PET-MAD-S 1.6+D3(BJ) (machine-learned potential) gives an In_{Sn} center in copper zinc tin sulfide (P-42c) (1 in 4) an energy of substitution of -0.63 eV. HSE06 hybrid DFT predicts that rhombohedral polonium has an average DOS within approximately ±0.2 eV of the Fermi level of 0.440 states/eV per atom and an average vF of 20.34 10⁵ m/s. HSE06 hybrid DFT gives the (100) surface of CrRh2Co (I4/mmm) (5.6 Å film) an average DOS within approximately ±0.2 eV of the Fermi level of 0.560 states/eV per atom, a spin polarisation of the electronic states near the Fermi level of 33.00 % and a maximum spin magnetic moment on a single atom of 3.717 Bohr magnetons. HSE06 hybrid DFT predicts that a Mn_{Zr} center in baddeleyite (zirconium oxide) (1 in 8) has a theoretical largest gap near EF of 3.326 eV, a theoretical gap between the highest occupied and lowest unoccupied levels of 3.326 eV, a net spin magnetisation per cell of 3 Bohr magnetons and a maximum spin magnetic moment on a single atom of 2.779 Bohr magnetons. In the lab, undoped ZrO2 (P21/c) shows a band gap of 5.5 eV. PET-OMat-S (machine-learned potential) gives Ti4Si2CdSb5 (Amm2) (middle pair) a pairwise interaction energy ΔE_int (positive = repulsive) of 0.033 eV. HSE06 hybrid DFT gives a 2D form of stannous bromide (P-3m1) (4 layers) a theoretical band gap Eg of 2.71 eV. Experiment gives bulk SnBr2 (Pnma) a band gap of 3.4 eV. PET-OMAD-S (machine-learned potential) predicts that Cu2InSeS2 (Cc) (remark: without LO-TO splitting) has a maximum zone-center phonon frequency (no LO-TO splitting) of 316 cm^-1. r2SCAN meta-GGA gives a Pd_{Sc}⁰ center (12-fold site) in Sc5Pd2Au (I4/mcm) (32-atom cell, from the pure elements) a formation energy E_f of -0.30 eV. N12 predicts that a (100) film of Y2RhSi2 (about 13 Å thick (on the ordered crystal's own axes), with La for the outermost Y) has a theoretical band gap Eg of 0.00 eV. HSE12s predicts that a neutral Y interstitial in Y8C4Bi (C2/m) (26-atom cell) has an average DOS within approximately ±0.4 eV of the Fermi level of 0.623 states/eV per atom. GGA-PBEsol gives a (0 1 0)-oriented surface of TiW2AgAl5 (Fmm2) (13.5 Å film) a surface formation energy of 1.83 J/m². r2SCAN meta-GGA predicts that a Sn_{Si} center (next to 2 Co, 2 Ni and 6 Si) in RuCo2Ni2Si10 (I4/mmm) (10% Sn) has a lattice parameter a of 3.872 angstrom, a unit-cell parameter c of 27.65 angstrom, an average nearest-neighbor distance at the 10-coordinate dopant site of 2.663 angstrom and a relative variation of the volume per atom of 5.480 %. HSE06 hybrid DFT gives Ba2Sb2AsP3 (P1) a theoretical band gap Eg of 0.00 eV. BEEF-vdW gives a (10-10)-oriented surface of BaRh2In (P63/mmc) (8.0 Å film) an average DOS within approximately ±0.2 eV of the Fermi level of 0.913 states/eV per atom. sX-LDA gives a Se_{Pt}⁰ center in a sheet of MnPt2Se6 (27-atom cell) (remark: doubtful: the k-mesh, or the interpolation on it, may be too coarse) a theoretical largest gap near EF of 0.406 eV. DD-RSH-CAM predicts that an I_{Te} center in Cs6OTe2 (P-3) (1 in 6) has a theoretical largest gap near EF of 2.190 eV and a maximum spin magnetic moment on a single atom of 0.006 Bohr magnetons.